DFT results

Formula; Symmetry; System; Method; ΔE_f [eV per atom]; measured
trigonal CdAlCl4; P-3; -; r2SCAN+rVV10; -1.58; -
monoclinic sodium ferrate(IV); C2/c; -; r2SCANh; -1.58; -
orthorhombic K2Ni3Te4; Fmmm; -; PBE; -0.44; -
triclinic IrSi5As3; P1; -; LDA; -0.24; -
trigonal YCuTe2; P3m1; -; r²SCAN; -1.06; -
rhombohedral Li2Mn3O4; R-3m; -; r²SCAN; -1.90; -
orthorhombic lithium orthoantimonate; Cmmm; -; r²SCAN; -1.96; -
monoclinic Ag7Ge2Cl11; C2/m; -; r²SCAN; -0.68; -
Sr2NiMnO6; Fm-3m; -; r²SCAN; -2.15; -
tetragonal BaRhPdAs2; I4/mmm; -; r²SCAN; -0.89; -
rhombohedral Ca3Ni5O12; R3; -; r²SCAN; -1.62; -
hexagonal dilithium selenide; P63mc; -; r²SCAN; -1.39; Li2Se (Fm-3m): formation enthalpy = -420 kJ/mol (298 K, thermochemical tables)
triclinic Mn5P3N8; P1; -; r²SCAN; -0.54; -
hexagonal chromium(III) nitride; P63mc; NSP calculation; PBE; -0.51; CrN (fcc metal lattice, Fm-3m): formation enthalpy = -123 kJ/mol (298 K)
hexagonal iron trialuminide; P63/mmc; -; PBEsol; -0.31; FeAl3 (C2/m): formation enthalpy = -112.1 kJ/mol (298 K)
scheelite-type RbRuO4; -; -; r2SCAN+rVV10; -1.23; -
orthorhombic CsCuS; Pnma; -; PBE; -0.78; -
monoclinic BaCuB2O5; C2; -; r²SCAN; -2.41; -
trigonal TlFe3TiO7; P312; -; r2SCAN+U; -1.97; -
monoclinic Ba2Cu2ThSe5; C2/m; -; r²SCAN; -1.68; -
tetragonal KFeO3; P4mm; -; r²SCAN; -1.38; -
tetragonal MgNiH6; P42/mmc; -; r²SCAN; -0.07; -
Co2(SO4)(OH)4·H2O; C2/c; -; r2SCAN+rVV10; -1.22; -
orthorhombic CsRbPa2Se6; Amm2; -; r²SCAN; -1.63; -
orthorhombic HfFe6Ga6; Immm; -; r²SCAN; -0.25; -
tetragonal magnesium indium telluride; I-4; -; r²SCAN; -0.64; -
orthorhombic barium metasilicate; P212121; -; HSE06; -3.09; formation enthalpy = -1623.6 kJ/mol (298 K)
orthorhombic LaCoH5; Immm; -; r²SCAN; -0.47; -
orthorhombic PdICl; P21212; -; rev-vdW-DF2; -0.38; -
cubic HoTaOs2; Fm-3m; -; PBE; -0.23; -
rhombohedral perovskite praseodymium orthoaluminate; -; -; HSE06; -3.38; -
hexagonal AuIn2; P63/mmc; -; r²SCAN; -0.18; AuIn2 (Fm-3m): formation enthalpy = -18 kcal/mol, or -0.26 eV/atom (298.15 K)